First-principles data

| Formula | Space group | Case | Functional | Remark | Result | experiment |
|---|---|---|---|---|---|---|
| Ga2GeMgN4 | I-4 | - | PET-OMAD-S (machine-learned potential) | - | elastic stiffness coefficient c44 126.4 GPa; VRH Poisson's ratio 0.267; polycrystalline longitudinal elastic wave velocity vl 7.435 km/s; polycrystalline shear wave velocity 4.191 km/s; elastic Debye temperature θD 614.1 K | - |
| L12 TaIr3 | Pm-3m | - | DFT (PBEsol) | - | elastic stiffness coefficient c44 277.4 GPa; VRH Poisson's ratio 0.237; polycrystalline longitudinal elastic wave velocity vl 5.546 km/s; polycrystalline shear wave velocity 3.256 km/s; elastic Debye temperature θD 439.4 K | - |
| CsBi | P4/mmm | - | PET-OMAD-S (machine-learned potential) | - | elastic stiffness coefficient c44 18.86 GPa; VRH Poisson's ratio 0.181; polycrystalline longitudinal elastic wave velocity vl 2.503 km/s; polycrystalline shear wave velocity 1.563 km/s; elastic Debye temperature θD 152.5 K | - |
| wurtzite indium nitride | P6_3mc | - | DFT (PBEsol) | - | elastic stiffness coefficient c44 48.15 GPa; VRH Poisson's ratio 0.324; Vickers hardness (empirical model) 8.178 GPa; polycrystalline longitudinal elastic wave velocity vl 5.476 km/s; polycrystalline shear wave velocity 2.792 km/s; elastic Debye temperature θD 374.4 K | Vickers hardness = 11.2 GPa, Debye temperature = 674 K (300 K); InN (P63mc): C44 = 55 GPa (film, grazing-incidence inelastic x-ray scattering) |
| NaGaTe2 | I-42d | - | DFT (PBEsol) | - | elastic stiffness coefficient c44 10.47 GPa | - |
| L10 PtZn | P4/mmm | at 2.5 GPa | PET-OMAD-S (machine-learned potential) | - | elastic stiffness coefficient c44 86.08 GPa; VRH Poisson's ratio 0.341; polycrystalline longitudinal elastic wave velocity vl 4.327 km/s; polycrystalline shear wave velocity 2.125 km/s; elastic Debye temperature θD 296.4 K | - |
| B2 MgSc | Pm-3m | - | DFT (r2SCAN) | - | elastic stiffness coefficient c44 60.00 GPa; Drude plasma energy ħω_p averaged over directions 4.512 eV; (ρλ)_avg over directions 10.07 10⁻¹⁶ Ω m²; VRH Poisson's ratio 0.237 | - |
| CuPt-ordered As2GaIn | R3m | - | DFT (PBEsol) | - | elastic stiffness coefficient c44 28.79 GPa; VRH Poisson's ratio 0.274; Vickers hardness (empirical model) 4.849 GPa; polycrystalline longitudinal elastic wave velocity vl 4.349 km/s; polycrystalline shear wave velocity 2.427 km/s; elastic Debye temperature θD 273.4 K | - |
| AsGaInP3 | P3m1 | - | PET-OMAD-S (machine-learned potential) | - | elastic stiffness coefficient c44 29.39 GPa; VRH Poisson's ratio 0.341; polycrystalline longitudinal elastic wave velocity vl 4.585 km/s; polycrystalline shear wave velocity 2.251 km/s; elastic Debye temperature θD 266.8 K | - |
| B2 cobalt aluminide | Pm-3m | at 12 GPa | DFT (PBE) | - | elastic stiffness coefficient c44 168.9 GPa; VRH Poisson's ratio 0.259; polycrystalline longitudinal elastic wave velocity vl 7.886 km/s; polycrystalline shear wave velocity 4.497 km/s; elastic Debye temperature θD 670.7 K | CoAl (Pm-3m) at ambient pressure: Debye temperature = 630 K (calorimetric, adiabatic low-temperature calorimetry) |
| AlAsGa2P2 | I-4m2 | - | PET-OMat-S (machine-learned potential) | - | elastic stiffness coefficient c44 57.49 GPa; VRH Poisson's ratio 0.243; Vickers hardness (empirical model) 6.755 GPa; polycrystalline longitudinal elastic wave velocity vl 5.847 km/s; polycrystalline shear wave velocity 3.407 km/s; elastic Debye temperature θD 402.9 K | - |
| CoRhAl3 | P3m1 | - | MACE-MPA-0 (machine-learned potential) | - | elastic stiffness coefficient c44 74.28 GPa; VRH Poisson's ratio 0.282; polycrystalline longitudinal elastic wave velocity vl 6.574 km/s; polycrystalline shear wave velocity 3.624 km/s; elastic Debye temperature θD 490.7 K | - |
| Al3Pt | P-6m2 | - | PET-OMAD-S (machine-learned potential) | - | elastic stiffness coefficient c44 35.35 GPa; VRH Poisson's ratio 0.386; polycrystalline longitudinal elastic wave velocity vl 4.364 km/s; polycrystalline shear wave velocity 1.884 km/s; elastic Debye temperature θD 253.8 K | - |
| hexagonal close-packed strontium | - | - | PET-OMAD-S (machine-learned potential) | - | elastic stiffness coefficient c44 5.99 GPa; VRH Poisson's ratio 0.276; polycrystalline longitudinal elastic wave velocity vl 2.675 km/s; polycrystalline shear wave velocity 1.489 km/s; elastic Debye temperature θD 132.2 K | Sr (Fm-3m): longitudinal speed of sound = 2780 m/s (293 K), transverse speed of sound = 1520 m/s; Sr (phase not stated): Debye temperature = 147 K (low temperature limit); Sr (α (A1), Fm-3m): Poisson's ratio = 0.28 (298 K) |
| Al2CuNi | R3m | - | EAM (force field) | doubtful: it relaxed to a cell whose proportions differ from the given one's by over 8% | elastic stiffness coefficient c44 30.77 GPa; VRH Poisson's ratio 0.336; polycrystalline longitudinal elastic wave velocity vl 4.826 km/s; polycrystalline shear wave velocity 2.401 km/s; elastic Debye temperature θD 331.9 K | - |
| CuRuTi2 | P4/mmm | - | SevenNet-l3i5 (machine-learned potential) | - | elastic stiffness coefficient c44 60.88 GPa; VRH Poisson's ratio 0.370; polycrystalline longitudinal elastic wave velocity vl 5.644 km/s; polycrystalline shear wave velocity 2.567 km/s; elastic Debye temperature θD 351.0 K | - |
| HfPd2Si2 | I4/mmm | - | PET-OMAD-S (machine-learned potential) | doubtful: the cell is unstable against strain in DFT | elastic stiffness coefficient c44 72.95 GPa; VRH Poisson's ratio 0.351; polycrystalline longitudinal elastic wave velocity vl 5.105 km/s; polycrystalline shear wave velocity 2.449 km/s; elastic Debye temperature θD 330.0 K | - |
| hexagonal close-packed lutetium | - | - | PET-OMat-S (machine-learned potential) | - | elastic stiffness coefficient c44 26.16 GPa; VRH Poisson's ratio 0.233; polycrystalline longitudinal elastic wave velocity vl 2.736 km/s; polycrystalline shear wave velocity 1.614 km/s; elastic Debye temperature θD 172.3 K | C44 = 26.8 GPa (single crystal), Poisson's ratio = 0.261 (298 K), longitudinal speed of sound = 2.765 km/s (293 K), transverse speed of sound = 1.574 km/s (293 K), Debye temperature = 184.5 K (from elastic constants, ultrasonic elastic constants) |
| Al3PSb2 | P3m1 | - | PET-OMAD-S (machine-learned potential) | - | elastic stiffness coefficient c44 26.16 GPa; VRH Poisson's ratio 0.286; Vickers hardness (empirical model) 4.440 GPa; polycrystalline longitudinal elastic wave velocity vl 5.094 km/s; polycrystalline shear wave velocity 2.787 km/s; elastic Debye temperature θD 312.4 K | - |
| rocksalt yttrium monoselenide | - | - | DFT (PBEsol) | - | elastic stiffness coefficient c44 14.07 GPa; VRH Poisson's ratio 0.326; polycrystalline longitudinal elastic wave velocity vl 4.697 km/s; polycrystalline shear wave velocity 2.389 km/s; elastic Debye temperature θD 280.0 K | - |
| fluorite-type Ga2Pt | Fm-3m | - | DFT (PBEsol) | - | elastic stiffness coefficient c44 29.03 GPa; VRH Poisson's ratio 0.418; polycrystalline longitudinal elastic wave velocity vl 3.879 km/s; polycrystalline shear wave velocity 1.455 km/s; elastic Debye temperature θD 190.2 K | - |
| YInN2 | R-3m | - | PET-OMat-S+D3(BJ) (machine-learned potential) | - | elastic stiffness coefficient c44 91.60 GPa; VRH Poisson's ratio 0.250; polycrystalline longitudinal elastic wave velocity vl 6.427 km/s; polycrystalline shear wave velocity 3.710 km/s; elastic Debye temperature θD 514.5 K | - |
| antifluorite Li2Se | Fm-3m | - | DFT (PBEsol) | - | elastic stiffness coefficient c44 28.35 GPa; VRH Poisson's ratio 0.196; polycrystalline longitudinal elastic wave velocity vl 4.922 km/s; polycrystalline shear wave velocity 3.028 km/s; elastic Debye temperature θD 383.0 K | - |
| AsFSrZn | P4/nmm | - | PET-OMAD-S (machine-learned potential) | - | elastic stiffness coefficient c44 32.65 GPa; VRH Poisson's ratio 0.268; polycrystalline longitudinal elastic wave velocity vl 4.226 km/s; polycrystalline shear wave velocity 2.381 km/s; elastic Debye temperature θD 297.4 K | - |
| GeSi | P-3m1 | +2% isotropic strain within the (0001) plane | DFT (PBEsol) | - | elastic stiffness coefficient c44 41.77 GPa; E_strained − E_unstrained 9.832 meV per atom; average in-plane stress (σxx + σyy)/2 (tensile > 0) 3.670 GPa; VRH Poisson's ratio 0.206; polycrystalline longitudinal elastic wave velocity vl 6.005 km/s; polycrystalline shear wave velocity 3.652 km/s | - |
| VMn | Pm-3m | - | DFT (PBEsol) | - | elastic stiffness coefficient c44 93.87 GPa; VRH Poisson's ratio 0.292; polycrystalline longitudinal elastic wave velocity vl 7.525 km/s; polycrystalline shear wave velocity 4.075 km/s; elastic Debye temperature θD 601.3 K | - |
| 2H delafossite silver cobalt oxide | - | - | DFT (PBEsol) | - | elastic stiffness coefficient c44 22.59 GPa; VRH Poisson's ratio 0.361 | - |
| C2SiW | P6_3mc | - | PET-OMat-S (machine-learned potential) | - | elastic stiffness coefficient c44 69.71 GPa; VRH Poisson's ratio 0.320; polycrystalline longitudinal elastic wave velocity vl 6.316 km/s; polycrystalline shear wave velocity 3.248 km/s; elastic Debye temperature θD 476.8 K | - |
| Mg3Sb2 | P-3m1 | - | DFT (PBEsol) | - | elastic stiffness coefficient c44 16.70 GPa; VRH Poisson's ratio 0.317; polycrystalline longitudinal elastic wave velocity vl 4.168 km/s; polycrystalline shear wave velocity 2.158 km/s; elastic Debye temperature θD 243.3 K | longitudinal speed of sound = 3.794 km/s (polycrystal, resonant ultrasound spectroscopy), transverse speed of sound = 1.984 km/s (polycrystal, resonant ultrasound spectroscopy), Debye temperature = 241 K (single crystal, calorimetric, T^3 term of low-temperature heat capacity) |
| Al4CuRh | I422 | - | DFT (PBEsol) | - | elastic stiffness coefficient c44 35.09 GPa; Drude plasma energy ħω_p averaged over directions 6.312 eV; ħω_p,ab 6.750 eV; unscreened plasma frequency along c 5.328 eV; (ρλ)_avg over directions 9.936 10⁻¹⁶ Ω m²; product of resistivity and electron mean free path in the ab plane 8.919 10⁻¹⁶ Ω m² | - |
| Ru2GeSi | P4/mmm | - | PET-OMat-S (machine-learned potential) | - | elastic stiffness coefficient c44 69.02 GPa; VRH Poisson's ratio 0.315; polycrystalline longitudinal elastic wave velocity vl 6.113 km/s; polycrystalline shear wave velocity 3.174 km/s; elastic Debye temperature θD 446.5 K | - |
| Al3N2P | I-4m2 | - | PET-OMAD-S (machine-learned potential) | - | elastic stiffness coefficient c44 93.90 GPa; VRH Poisson's ratio 0.295; Vickers hardness (empirical model) 10.29 GPa; polycrystalline longitudinal elastic wave velocity vl 8.944 km/s; polycrystalline shear wave velocity 4.821 km/s; elastic Debye temperature θD 677.9 K | - |